Calculated properties

When AlB2-type VB2 (-1% biaxial strain in the (0001) plane) is calculated with PBEsol, the volume per atom is 8 A^3/atom. Measurements on unstrained VB2 (P6/mmm) find a volume of 7.82 Å³/atom (diffraction).

When RuMo4 (#139) is calculated with PBEsol, the average DOS within approximately ±0.2 eV of the Fermi level is 0.858 states/eV per atom.

We ran PBEsol on FeCo2Ni (#187) and found that its Fermi-surface average of v_F is 2.576 10⁵ m/s, its spin polarisation near the Fermi level is -61.39 % and its largest local spin magnetic moment μ_spin is 2.300 Bohr magnetons.

When hexagonal NiS (-2.4% biaxial strain in the (0001) plane) is calculated with LDA (remark: without LO-TO splitting), the highest Γ-point phonon frequency is 315 cm⁻¹. When unstrained NiS (R3m) is measured, the highest zone-centre phonon is 370 cm⁻¹ (Raman).

When Ba3Nb2SnO9 (Cmmm) (on the lattice of Ba3Ti2SnO9) is calculated with r2SCAN, the average DOS within approximately ±0.4 eV of the Fermi level is 0.207 states/eV per atom.

We ran PBEsol on HfTi3TaN5 (R3m) and found that its theoretical bandgap is 0.0 eV.

When InAlO3 (#146) is calculated with PBE (remark: doubtful: it includes the strain energy of another functional's geometry), the formation energy is -2.1 eV per atom.

When ordered Ge0.75Sn0.25 (#164) (+1.6% biaxial strain in the (0001) plane, other dimensions held) is calculated with GFN1-xTB (tight binding), the softest optical mode frequency at q = 0 (negative if unstable) is 32.68 cm⁻¹.

We ran PBE on an atomically thin sheet of SnCdSe2 (+0.75% uniaxial strain along a shortest lattice vector) and found that its electron effective mass is 0.34 m_e.

When Sr2OCl2 (#65) is calculated with LAK (remark: doubtful: it includes the strain energy of another functional's geometry), the formation energy is -2.8 eV per atom.

When Ti2CrPt (#225) is calculated with PET-OMat-S (machine-learned potential), the formation energy is -0.5 eV per atom.

When Tl2SrPbI6 (#12) is calculated with r2SCAN, the electron effective mass is 0.38 m_e.

When wurtzite Si0.5Ge0.5 (#186) (-1.2% uniaxial strain along [11-20]) is calculated with LDA, the strain-induced change in total energy is 1.560 meV atom⁻¹ and the uniaxial stress σ (positive in tension) is -2.038 GPa.

When ordered In0.5Ga0.5AlO3 (#8) is calculated with MACE-MPA-0 (machine-learned potential), the G_VRH is 75.44 GPa, the isotropic Young's modulus in the Voigt–Reuss–Hill (VRH) scheme is 191.3 GPa, the Poisson's ratio ν_H in the Hill approximation is 0.268, the longitudinal sound velocity v_l (polycrystalline) is 6.956 km/s, the speed of sound (shear waves, polycrystal) is 3.917 km/s and the θ_D^el is 578.2 K.

When SrMnSnO4 (#19) is calculated with PBE+U, the formation energy is -2.3 eV per atom.

When Zr2NbWC4 (#12) (-1.2% uniaxial strain along [100]) is calculated with PBE, the average DOS within approximately ±0.2 eV of the Fermi level is 0.344 states/eV per atom.

When Ag3Cu3SnSb (#25) is calculated with PBE (remark: doubtful: it includes the strain energy of another functional's geometry), the formation energy is 0.1 eV per atom.

When HfSnSSe3 (#156) is calculated with GW (G0W0 from PBEsol), the theoretical bandgap is 0.9 eV.

We ran GW (G0W0 from LDA) on cubic ZrO2 and found that its theoretical minimum direct energy gap is 5.489 eV. When ZrO2 (monoclinic, P21/c) is measured, the smallest direct gap is 5.3 eV (electron energy loss spectroscopy).

When HfVSi4 (#38) is calculated with PBEsol, the average DOS within approximately ±0.2 eV of the Fermi level is 0.607 states/eV per atom.

When CuAlSSe (#160) (-0.75% biaxial strain in the (11-20) plane) is calculated with PBE, the strain perpendicular to the (11-20) plane is 0.424 %.

When CrMnTe2 (#164) is calculated with PBEsol, the net magnetic moment μ is 1.8 μB/atom.

When FeO (#119) is calculated with PBE, the theoretical bandgap is 0.0 eV.

When delta-WN is calculated with PBEsol, the average DOS within approximately ±0.2 eV of the Fermi level is 0.496 states/eV per atom, the Fermi-surface average of v_F is 7.238 10⁵ m/s, the G_VRH is 181.7 GPa, the isotropic Young's modulus in the Voigt–Reuss–Hill (VRH) scheme is 474.4 GPa, the C11 is 688.0 GPa and the C12 is 205.7 GPa. When WN (phase not stated) is measured, the Young's modulus is 390 GPa (single crystal).